First-principles data

| crystal | symmetry | system | experimental value | theory | remark | result |
|---|---|---|---|---|---|---|
| HfSiC2 | P63mc | - | - | PBEsol | doubtful: two programs disagree under PBEsol | mean phonon thermal conductivity κ_ph at a temperature of 300 K 30.70 W m-1 K-1; κ_ph(300 K) perpendicular to the c axis 36.82 W m-1 K-1; lattice thermal conductivity parallel to c (300 K) 18.44 W m-1 K-1; lattice thermal conductivity (κ_xx + κ_yy + κ_zz)/3 at 300 K with one isotope per element 31.47 W m-1 K-1 |
| In2GaP3 | P3m1, No. 156 | (0001) biaxial strain, ε = -2.25% | - | PET-OMat-S (machine-learned potential) | - | mean phonon thermal conductivity κ_ph at a temperature of 300 K 33.21 W m-1 K-1; κ_ph(300 K) perpendicular to the c axis 33.84 W m-1 K-1; lattice thermal conductivity parallel to c (300 K) 31.94 W m-1 K-1; lattice thermal conductivity (κ_xx + κ_yy + κ_zz)/3 at 300 K with one isotope per element 33.79 W m-1 K-1 |
| PbSi3 | P3m1, No. 156 | - | - | PET-MAD-S 1.6 (machine-learned potential) | metallic, and in good metals electrons carry most of the heat; the lattice part leaves out scattering by electrons, so may be too high | mean phonon thermal conductivity κ_ph at a temperature of 300 K 26.22 W m-1 K-1; κ_ph(300 K) perpendicular to the c axis 31.45 W m-1 K-1; lattice thermal conductivity parallel to c (300 K) 15.77 W m-1 K-1; lattice thermal conductivity (κ_xx + κ_yy + κ_zz)/3 at 300 K with one isotope per element 27.05 W m-1 K-1 |
| wurtzite magnesium oxide | - | - | MgO (Fm-3m): thermal conductivity = 34.3 W/(m K) (ceramic, 293 K, 3-7% porosity), thermal conductivity = 37.7 W/(m K) (298 K), thermal conductivity = 53 W/(m K) (300 K, time-domain thermoreflectance) | PET-OMAD-S (machine-learned potential) | - | mean phonon thermal conductivity κ_ph at a temperature of 300 K 87.04 W m-1 K-1; κ_ph(300 K) perpendicular to the c axis 80.07 W m-1 K-1; lattice thermal conductivity parallel to c (300 K) 101.0 W m-1 K-1; lattice thermal conductivity (κ_xx + κ_yy + κ_zz)/3 at 300 K with one isotope per element 95.11 W m-1 K-1 |
| half-Heusler VRuSb | F-43m | - | - | PET-OMat-S (machine-learned potential) | - | mean phonon thermal conductivity κ_ph at a temperature of 300 K 12.77 W m-1 K-1; lattice thermal conductivity (κ_xx + κ_yy + κ_zz)/3 at 300 K with one isotope per element 13.05 W m-1 K-1 |
| rutile-type zirconia | - | (001) biaxial strain, ε = +1% | unstrained ZrO2 (phase not stated): thermal conductivity = 1.97 W/(m K), thermal conductivity = 0.0195 W/(cm K) (ceramic, 298 K), thermal conductivity = 2 W/(m K) (273 to 1473 K) | PET-MAD-S 1.6 (machine-learned potential) | - | mean phonon thermal conductivity κ_ph at a temperature of 300 K 16.19 W m-1 K-1; κ_ph(300 K) perpendicular to the c axis 13.85 W m-1 K-1; lattice thermal conductivity parallel to c (300 K) 20.87 W m-1 K-1; lattice thermal conductivity (κ_xx + κ_yy + κ_zz)/3 at 300 K with one isotope per element 16.42 W m-1 K-1 |
| GaAl3As4 | P-43m, No. 215 | (001) biaxial strain, ε = -1.5% | - | PET-OMat-S+D3(BJ) (machine-learned potential) | - | mean phonon thermal conductivity κ_ph at a temperature of 300 K 41.90 W m-1 K-1; κ_ph(300 K) perpendicular to the c axis 41.19 W m-1 K-1; lattice thermal conductivity parallel to c (300 K) 43.32 W m-1 K-1; lattice thermal conductivity (κ_xx + κ_yy + κ_zz)/3 at 300 K with one isotope per element 42.34 W m-1 K-1 |
| anatase-type SnO2 | I41/amd | - | SnO2 (P42/mnm): thermal conductivity = 30.4 W/(m K) (328 K); SnO2 (rutile, P42/mnm): thermal conductivity = 55 W/(m K) (in the basal plane) | PBEsol | - | mean phonon thermal conductivity κ_ph at a temperature of 300 K 19.11 W m-1 K-1; κ_ph(300 K) perpendicular to the c axis 21.62 W m-1 K-1 |
| Mg4ZnO5 | Immm, No. 71 | (010) biaxial strain, ε = -1% | - | PET-OMat-S (machine-learned potential) | - | mean phonon thermal conductivity κ_ph at a temperature of 300 K 15.57 W m-1 K-1; lattice thermal conductivity (κ_xx + κ_yy + κ_zz)/3 at 300 K with one isotope per element 16.16 W m-1 K-1 |
| Mg2SeTe | I-42d | -0.75% biaxial strain in the (100) plane | - | PET-OMat-S (machine-learned potential) | - | mean phonon thermal conductivity κ_ph at a temperature of 300 K 8.620 W m-1 K-1; κ_ph(300 K) perpendicular to the c axis 8.835 W m-1 K-1; lattice thermal conductivity parallel to c (300 K) 8.191 W m-1 K-1; lattice thermal conductivity (κ_xx + κ_yy + κ_zz)/3 at 300 K with one isotope per element 8.917 W m-1 K-1 |
| wurtzite zinc oxide | P6_3mc, No. 186 | - | thermal conductivity = 0.54 W/(cm K) (wurtzite, approximate value), thermal conductivity = 54 W/(m K) (single crystal, along c, 300 K) | PBEsol | - | mean phonon thermal conductivity κ_ph at a temperature of 300 K 48.94 W m-1 K-1; lattice thermal conductivity parallel to c (300 K) 53.06 W m-1 K-1; lattice thermal conductivity (κ_xx + κ_yy + κ_zz)/3 at 300 K with one isotope per element 54.35 W m-1 K-1 |
| kesterite CZTSe | - | (001) biaxial strain, ε = -2% | unstrained Cu2ZnSnSe4 (I-4): thermal conductivity = 3.2 W/(m K) | PET-MAD-S 1.6 (machine-learned potential) | - | mean phonon thermal conductivity κ_ph at a temperature of 300 K 5.864 W m-1 K-1; κ_ph(300 K) perpendicular to the c axis 5.758 W m-1 K-1; lattice thermal conductivity parallel to c (300 K) 6.076 W m-1 K-1; lattice thermal conductivity (κ_xx + κ_yy + κ_zz)/3 at 300 K with one isotope per element 5.925 W m-1 K-1 |
| RbScO2 | P6_3/mmc, No. 194 | - | - | PET-OMat-S (machine-learned potential) | - | mean phonon thermal conductivity κ_ph at a temperature of 300 K 5.820 W m-1 K-1; κ_ph(300 K) perpendicular to the c axis 6.626 W m-1 K-1; lattice thermal conductivity parallel to c (300 K) 4.210 W m-1 K-1; lattice thermal conductivity (κ_xx + κ_yy + κ_zz)/3 at 300 K with one isotope per element 5.855 W m-1 K-1 |
| MgAgGaSe3 | Cm, No. 8 | - | - | PBEsol | doubtful | mean phonon thermal conductivity κ_ph at a temperature of 300 K 1.882 W m-1 K-1; lattice thermal conductivity (κ_xx + κ_yy + κ_zz)/3 at 300 K with one isotope per element 1.898 W m-1 K-1 |
| MgZnTe2 | P-4m2, No. 115 | uniaxial [001] strain of -1.2% | - | PET-MAD-S 1.6 (machine-learned potential) | - | mean phonon thermal conductivity κ_ph at a temperature of 300 K 14.35 W m-1 K-1; κ_ph(300 K) perpendicular to the c axis 15.21 W m-1 K-1; lattice thermal conductivity parallel to c (300 K) 12.64 W m-1 K-1; lattice thermal conductivity (κ_xx + κ_yy + κ_zz)/3 at 300 K with one isotope per element 14.98 W m-1 K-1 |
| magnesium telluride | Fm-3m, No. 225 | 2 GPa | - | r2SCAN | - | mean phonon thermal conductivity κ_ph at a temperature of 300 K 7.314 W m-1 K-1; lattice thermal conductivity (κ_xx + κ_yy + κ_zz)/3 at 300 K with one isotope per element 7.490 W m-1 K-1 |